DFT results

- BiSAt (space group P21/m), +4.5% uniaxial strain along [100], other dimensions held: HSE06+D3(BJ) calculated band gap 1.9 eV
- Ti3WCu2 (space group P4/mmm, tetragonal): hybrid DFT (HSE06) calculated band gap 0.0 eV
- ordered Mg0.75Cd0.25Te (space group P-43m, cubic), at 2 GPa: r2SCAN+D3(BJ) calculated band gap 2.6 eV; vs experiment: Mg0.75Cd0.25Te (alloy, F-43m): band gap = 2.8 eV (film)
- MoRuIrO6 (space group P3m1, trigonal), -0.5% biaxial strain in the (0001) plane: HSE12s calculated band gap 0.0 eV